First-principles data

Q: What does EAM (force field) give for ordered W0.875Mo0.125 (P-4m2) (under uniaxial strain of -1.5% in the [110] direction)?
A: The volume is 16.5 Å³/atom.

Task: estimate the PBEsol result for AlSc3Y2N6 (P3m1).
Answer: volume 11.7 Å³/atom

Task: estimate the rigid-ion Morse (force field) result for ordered Zr0.5Ti0.5O2 (Cmmm) (remark: without LO-TO splitting).
Answer: highest zone-center phonon frequency 910 cm-1
Experimentally, Zr0.5Ti0.5O2 (zirconium titanate, Zr/Ti disordered, Pbcn) has a highest zone-centre phonon of 790 cm⁻¹ (powder, Raman spectroscopy).

Task: estimate the PBEsol result for Sc2InGaSe6 (P-6m2).
Answer: lattice constant a 4.276 Å, lattice constant c 15.92 Å, density 4.928 g/cm³ and mean distance to the nearest neighbour 2.618 Å

Task: estimate the GW (G0W0 from PBE) result for cubic perovskite lanthanum aluminum oxide (under uniaxial strain of +3% in the [110] direction).
Answer: calculated smallest direct gap 4.569 eV
In experiments on unstrained LaAlO3 (R-3c), the band gap is 5.6 eV (single crystal, optical measurement).

Q: What does PBE+D3(BJ) give for Ga2B4N5As (P3m1) (pressure: 1 GPa)?
A: The volume is 10.5 Å³/atom.

Q: What does PET-OMat-S+D3(BJ) (machine-learned potential) give for α-quartz silicon dioxide ((0001) biaxial strain, ε∥ = +2%, ε⊥ = 0)?
A: The lowest optical phonon at the zone centre (negative if imaginary) is 121.1 cm⁻¹.

Task: estimate the PBEsol result for NbWSiGe (Pmm2).
Answer: density 9.989 g/cm³, mean distance to the nearest neighbour 2.561 Å, lattice constant a 3.065 Å, lattice constant b 7.523 Å, lattice constant c 5.443 Å and mean distance from the W site to its 11 nearest neighbours 2.818 Å